HISS+SOC gives V3Ta2Al in P4/mmm a theoretical band gap of 0.0 eV.

DFT-HSE06 gives WSSe in P-6m2, hexagonal (+1% biaxial strain in the (0001) plane) a theoretical band gap of 0.9 eV. Measurements on WSSe (P3m1) find an optical gap of 1.84 eV (film, 1 layer, photoluminescence band centre).

vdW-DF2 predicts that Cr2MoVN4 in P-6m2, hexagonal (-2.25% biaxial strain in the (0001) plane, other dimensions held) has a theoretical band gap of 0.0 eV.

HSE06+D3 gives C18H10Cl2Sb2 in P21/c, monoclinic a theoretical band gap of 3.5 eV.

HSE06+D3(BJ) predicts that C7H6BrN3O4S2 in P1, triclinic has a theoretical band gap of 4.5 eV.

LDA+U predicts that MgZn3Se4 in P3m1 has a theoretical band gap of 1.5 eV.

MN12-SX predicts that gamma-brass Cu9In4 (at 5 GPa) has a theoretical band gap of 0.0 eV.

rVV10 predicts that C13H6Cl2N3O2 in P21/c, monoclinic has a theoretical band gap of 0.7 eV.